Calculated properties

Calculations on c-silicon with revPBE+D3 (remark: D3 may have made this false; without LO-TO splitting) yield a highest optical phonon frequency at Γ of 527 cm-1. Experimentally, Si (Fd-3m) has a highest zone-centre phonon of 520 cm⁻¹ (Raman scattering).

Calculations on Pb2VO2(SeO3)2Cl (space group P21) with BEEF-vdW yield a formation energy per atom of -1.4 eV/atom.

Calculations on BaZnF4 (space group Cmc21) with BEEF-vdW, Reuss's bound, as under hydrostatic pressure yield a bulk modulus B of 50 GPa.

With LAK, we obtain for B1 lithium hydride a formation energy per atom of -0.5 eV/atom. Experimentally, it has a formation enthalpy of -90.54 kJ/mol (powder, 298.15 K, National Bureau of Standards evaluation of thermochemical measurements).

Calculations on MnP-type iridium monosilicide with r²SCANh yield a lattice parameter along the a axis of 5.537 Å, a b-axis length of 3.222 Å and a unit-cell parameter c of 6.268 Å. When IrSi (Pnma) is measured, a = 5.546 Å (powder, on the paper's own axes).

Calculations on the cerium ruthenium silicide CeRu2Si2 (space group I4/mmm) with SCAN yield a spin magnetic moment μS on the cerium atom of 0.80 Bohr magnetons.

Calculations on gamma-tungsten trioxide with BLYP yield an average volume per atom of 15 Å^3/atom. Measurements on it find a volume of 13.22 Å³/atom (diffraction).

With vdW-DF3-opt2, we obtain for ScNi2 intermetallic (space group Fd-3m) a formation energy per atom of -0.6 eV/atom. Experiment gives ScNi2 (Fd-3m) a formation enthalpy of -129 kJ/mol (powder, direct synthesis calorimetry).

Calculations on hexagonal perovskite Ba5Ta4O15 with r²SCAN, corrected for spin-orbit coupling yield a formation energy per atom of -3.3 eV/atom.

With r²SCAN+rVV10, we obtain for Magnéli phase tetravanadium heptoxide a lattice parameter along the a axis of 5.528 Å, a b-axis length of 6.750 Å, a unit-cell parameter c of 6.952 Å, a unit-cell parameter α of 64.44 degrees, a β of 70.34 degrees and an angle between the a and b axes of 75.22 degrees. Experimentally, V4O7 (P-1) has a = 5.504 Å (four-circle X-ray diffraction, on the paper's own axes).

Calculations on tetragonal spinel manganese(II,III) oxide with MS2 yield a lattice parameter along the a axis of 5.736 Å and a unit-cell parameter c of 9.427 Å. When it is measured, a = 5.76, c = 9.44 Å (hausmannite).

With HSE06, corrected for spin-orbit coupling, we obtain for TaPt3 intermetallic (space group P21/m) a formation energy per atom of -0.8 eV/atom.